First-principles data

Calculations on La2IrAg in P21/m with HSE yield an electronic DOS in a window of about ±0.4 eV centered on the Fermi energy of 0.581 states/eV per atom.

With HSE, we obtain for TiNbVN3 in Cm, #8 a theoretical band gap E_g of 0.0 eV.

With HSE, we obtain for NiSi2 (nickel disilicide) in Fm-3m, #225 (+2% biaxial strain in the (001) plane, other dimensions held) (remark: without LO-TO splitting) a highest-frequency Γ mode without LO–TO splitting of 324 cm⁻¹.

Calculations on ordered VI0.75Br1.25 in Cm, #8 with LDA (remark: not the ground state) yield a magnetic moment of 1.0 μB per atom.

With GFN1-xTB (tight binding), we obtain for ordered In0.5Ga0.5As0.75Sb0.25 in P3m1, #156 (at 1 GPa) (remark: without LO-TO splitting) a highest-frequency Γ mode without LO–TO splitting of 255 cm⁻¹.

With rVV10, we obtain for ordered SnTe0.5S0.75Se0.75 in P3m1, #156 an average volume per atom of 27 Å³/atom.

Calculations on ordered Ba0.25Sr0.75O in Pm-3m, #221 (+2% biaxial strain in the (001) plane, other dimensions held) with rigid-ion Morse (force field) yield a minimum optical phonon frequency ω_min at the Γ point (imaginary modes negative) of 77.58 cm⁻¹.

Calculations on Nb2S5 in C2/m, #12 with GGA-PBEsol yield a minimum optical phonon frequency ω_min at the Γ point (imaginary modes negative) of -90.17 cm⁻¹.

With HISS, we obtain for Ir2Ni in P-3m1, #164 (+1% uniaxial strain along [11-20]) an average volume per atom of 13 Å³/atom.

Calculations on Sc3Au2Pt in P4/mmm, #123 with GGA-PBEsol yield a ΔE_f of -1.0 eV per atom.

With BEEF-vdW, we obtain for ordered Ta0.5Nb0.5Pt in C2/m, #12 (+2.4% biaxial strain in the (001) plane, other dimensions held) an electronic DOS in a window of about ±0.2 eV centered on the Fermi energy of 0.949 states/eV per atom, an energy difference ΔE with respect to the unstrained lattice of 29.27 meV atom⁻¹ and a mean biaxial stress (tension positive) of 11.15 GPa.

Calculations on RbLiZnF6 in P312, #149 with r2SCAN+SOC yield a ΔE_f of -2.1 eV per atom.

With r²SCAN, we obtain for RuCo2Ag in P3m1 (at 6 GPa) an average volume per atom of 13 Å³/atom.

With MACE-MPA-0 (machine-learned potential), we obtain for LiZn2AlO4 in I-42m an average volume per atom of 11 Å³/atom.

Calculations on Zr6AlN in R-3, #148 with GGA-PBEsol yield a bulk elastic modulus of 114 GPa.

With HSE, we obtain for Ti3Pt in Pm-3n a ΔE_f of -0.7 eV per atom.

Calculations on Mg2Bi3As in C2 with RS-DDH yield a theoretical band gap E_g of 0.4 eV.

With r²SCAN, we obtain for YLuV2Se8 in I-4 (+0.75% biaxial strain in the (001) plane) an a-axis length of 6.439 angstrom, a c lattice constant of 14.42 angstrom, a density of 5.541 g cm⁻³, an average nearest-neighbor distance of 2.404 angstrom, a shortest V–X distance (X in the first shell) of 2.295 angstrom and a longest V–neighbour distance in the first coordination sphere of 2.300 angstrom.

Calculations on ordered LiMg0.5Cd0.5 in Fm-3m, #225 (on the lattice of Li2MgIn) with HSE12s yield a theoretical band gap E_g of 0.0 eV.

With r2SCAN+SOC, we obtain for HfNi6Al in P4/mmm, #123 an electronic DOS in a window of about ±0.2 eV centered on the Fermi energy of 0.723 states/eV per atom.

Calculations on PdPtAu2Cu2In2 in C222, #21 with GAM yield an average volume per atom of 17 Å³/atom.

With r²SCAN, we obtain for ordered BaHf0.75Zr0.25O3 in P4/mmm, #123 a density of 7.752 g cm⁻³, an average nearest-neighbor distance of 2.263 angstrom, an a-axis length of 4.184 angstrom, a c lattice constant of 16.74 angstrom and a mean distance d_avg of the 4 nearest atoms from the Zr site of 2.092 angstrom.

Calculations on YScAs2O8 in I-4m2 with HLE16 yield a hole effective mass (harmonic mean over directions) of 3.719 m₀.

With r²SCAN, we obtain for NiIn2 in I4/mcm (remark: doubtful) an electronic DOS in a window of about ±0.2 eV centered on the Fermi energy of 0.416 states/eV per atom.

Calculations on Ag2ZnPbSe4 in I-4, #82 with PET-OMAD-S (machine-learned potential) (remark: without LO-TO splitting) yield a highest-frequency Γ mode without LO–TO splitting of 200 cm⁻¹.

With r²SCAN, we obtain for ordered BeCdSe0.5Te1.5 in Fmm2, #42 a theoretical minimum direct band gap of 1.827 eV.

Calculations on SrSn2Te3 in P-3m1 with TM yield a ΔE_f of -0.8 eV per atom.

With GGA-PBEsol, we obtain for KZrF5 in Immm, #71 (remark: without LO-TO splitting) a highest-frequency Γ mode without LO–TO splitting of 591 cm⁻¹.

With PET-OMat-S (machine-learned potential), we obtain for InGaAlN3 in P3m1 an average volume per atom of 13 Å³/atom.

With MACE-MPA-0 (machine-learned potential), we obtain for Nb5Fe in P4/mmm (-0.8% biaxial strain in the (001) plane) an energy difference ΔE with respect to the unstrained lattice of 2.021 meV atom⁻¹ and a mean biaxial stress (tension positive) of -2.407 GPa.

With r²SCAN, we obtain for TiNb2Mo2N5 in P3m1 a basal-plane ρ_e-ph at 300 K of 52.77 uOhm cm, a ρ_c (phonon-limited, 300 K) of 238.7 uOhm cm, a λ_ep of 0.378 and an electronic mean free path at T = 300 K of 5.256 nm.

With HSE, we obtain for LaScO3 (lanthanum scandate) in Imma, #74 an average volume per atom of 13 Å³/atom. As measured, LaScO3 (Pnma) has a volume of 13.31 Å³/atom (diffraction).